DFT results

Q: What does DFT (r2SCAN) give for the (110) surface of MgYNiCu [F-43m] (6.9 Å film)?
A: The electronic density of states near the Fermi level (within about 0.2 eV) is 0.675 states/eV per atom.

Q: What does PET-OMat-S+D3(BJ) (machine-learned potential) give for beryllium selenide [P-3m1]?
A: The shear modulus (VRH average) is 22.97 GPa, the polycrystalline Young's modulus (Hill) is 57.55 GPa, the c11 is 144.2 GPa, the c12 is 41.56 GPa, the c13 is 5.52 GPa and the c33 is 38.61 GPa.

Task: estimate the DFT (r2SCAN) result for the (100) surface of YbGa2Al2 [I4/mmm] (8.3 Å film).
Answer: slab thickness between the outermost nuclei 6.589 Å and minimum interatomic distance 2.475 Å

Task: estimate the DFT-PBEsol result for the (010) surface of NiYb [Pnma] (7.8 Å film).
Answer: WF 3.25 eV

Task: estimate the vdW-DF-cx result for Ca2Au3Al4Si2 [Cmmm].
Answer: theoretical VBM–CBM gap 0.00 eV

Task: estimate the vdW-DF-cx result for the (110) face of SnFeRuZr [F-43m] (11.1 Å slab) (remark: doubtful: it includes the strain energy of another functional's geometry).
Answer: γ_surf 2.32 J m-2

Task: estimate the DFT-PBEsol result for the neutral point defect v_N (site 4 of 5) in V2NbTa2N5 [P3m1] (supercell of 40 atoms).
Answer: electronic density of states near the Fermi level (within about 0.4 eV) 0.275 states/eV per atom, spin polarization ratio near the Fermi energy 4.52 %, total spin moment per cell 0.474 μB and maximum local spin moment 0.127 μB

Task: estimate the HSE12s result for the (10-10) face of Al2CuRu3 [P-3m1] (7.3 Å slab) (remark: doubtful: it includes the strain energy of another functional's geometry).
Answer: γ_surf 2.16 J m-2

Task: estimate the r2SCAN+D3(BJ)-ATM result for the neutral point defect O_i in IrCs3F6 [C2/m] (30-atom supercell, referenced to the pure elements) (remark: doubtful: it includes the strain energy of another functional's geometry).
Answer: formation energy -0.62 eV

Task: estimate the SCAN+rVV10 result for SnSc4Mg2Si3 [Amm2].
Answer: electronic density of states near the Fermi level (within about 0.4 eV) 0.377 states/eV per atom

Q: What does HSE12s give for the (100) face of strontium zinc tungstate [I4/m] (8.3 Å slab) (remark: doubtful: it includes the strain energy of another functional's geometry)?
A: The γ_surf is 1.18 J m-2.

Task: estimate the hybrid DFT (HSE06) result for PtTe [P42/mmc] (remark: doubtful: it includes the strain energy of another functional's geometry).
Answer: ΔEf -0.48 eV atom⁻¹

Task: estimate the DFT-PBEsol result for the (10-11) surface of Pd7Ag2 [P-31m] (10.6 Å film).
Answer: γ_surf 1.81 J m-2

Q: What does HISS+SOC give for Ca5H5BrCl9 [P1] (widely separated impurity pair) (remark: doubtful: it includes the strain energy of another functional's geometry)?
A: The pair interaction energy E_int (negative values indicate attraction) is 0.000 eV.

Task: estimate the DFT-PBEsol result for a neutral Ge vacancy in Ba2SnGe [P21/m] (32-atom cell).
Answer: electronic density of states near the Fermi level (within about 0.4 eV) 0.565 states/eV per atom

Task: estimate the hybrid DFT (HSE06) result for a (110) film of Rh8Ti (roughly 11 Å in thickness, a {100} face of the cubic parent, outermost rhodium substituted with palladium).
Answer: electronic density of states near the Fermi level (within about 0.2 eV) 0.582 states/eV per atom

Q: What does hybrid DFT (HSE06) give for the neutral point defect V_Zn (site 1 of 3) in Zn6S5Se [P31m] (36-atom supercell, referenced to the pure elements) (remark: doubtful: it includes the strain energy of another functional's geometry)?
A: The formation energy is 5.40 eV.

Q: What does mBJ give for Sn4La2NaKO12 [I4/mmm]?
A: The electron band mass is 0.27 mₑ.

Q: What does hybrid DFT (HSE06) give for the point defect Se_Mg (site 1 of 2) in beta-magnesium molybdate [C2/m] (on 1 of 8 sublattice sites)?
A: The theoretical largest energy gap near the Fermi level is 2.673 eV and the theoretical E_gap (HOMO-LUMO) is 2.673 eV.
Experiment gives MgMoO4 (C2/m) an optical gap of 4.97 eV (the energy at which the edge's Urbach tails converge, from 100 to 500 K, by optical absorption, on a single crystal).

Q: What does MACE-MPA-0 (machine-learned potential) give for Mo8Ti [C2/m]?
A: The ΔEf is -0.09 eV atom⁻¹.

Task: estimate the DFT (r2SCAN) result for Sn4Pb4SeTe7 [Cm].
Answer: lattice constant a 7.835 Å, cell parameter along the b axis 4.524 Å and lattice parameter c 30.13 Å

Q: What does hybrid DFT (HSE06) give for the (10-10) surface of YPdZn [P-62m] (18.7 Å film)?
A: The theoretical VBM–CBM gap is 0.00 eV.

Task: estimate the PET-MAD-S 1.6 (machine-learned potential) result for the (100) face of Bi2CuY [P4/nmm] (9.0 Å slab).
Answer: γ_surf 0.70 J m-2

Q: What does hybrid DFT (HSE06) give for the (100) surface of Au2Ag [Pnma] (11.6 Å film)?
A: The electronic density of states near the Fermi level (within about 0.2 eV) is 0.262 states/eV per atom.

Task: estimate the hybrid DFT (HSE06) result for Zr substituting for Sc in ScPdNi4 [F-43m] (1 in 4).
Answer: substitution energy E_sub -0.38 eV

Task: estimate the hybrid DFT (HSE06) result for NaHgSe [C2/m].
Answer: lattice constant a 7.553 Å, cell parameter along the b axis 5.366 Å, lattice parameter c 9.121 Å, calculated density 5.438 g/cc, mean nearest-neighbor separation 2.626 Å and β (conventional cell) 88.39 degrees

Q: What does DFT (r2SCAN) give for the point defect Ga_Mn in ZnMnIn2F6 [Fm-3m] (on 1 of 4 sublattice sites)?
A: The lattice constant a is 8.340 Å, the mean dopant–neighbour distance over the 6 closest atoms is 1.923 Å and the atomic volume change ΔΩ/Ω0 is -0.228 %.

Q: What does hybrid DFT (HSE06) give for the (110) surface of TaSi2C3 [Cmc21] (9.8 Å film) (remark: doubtful: it includes the strain energy of another functional's geometry)?
A: The γ_surf is 2.55 J m-2.

Q: What does DFT-PBEsol give for Cu substituting for Ni (site 2 of 2) in TiNi6Zn [P4/mmm] (1 in 24)?
A: The substitution energy E_sub is 0.17 eV.

Task: estimate the MACE-MPA-0 (machine-learned potential) result for Ta3Sr5SbO15 [P3m1].
Answer: Γ-point frequency of the computational cell's topmost phonon branch 852.2 1/cm

Q: What does OFR2 give for a neutral Sc vacancy (site 3 of 3) in Sc8C5 [C2/m] (26-atom cell, Sc-rich) (remark: doubtful: it includes the strain energy of another functional's geometry)?
A: The formation energy is 4.36 eV.

Q: What does PET-OMat-S (machine-learned potential) give for CaHgI2 [R-3m]?
A: The bulk modulus B0 is 4 GPa.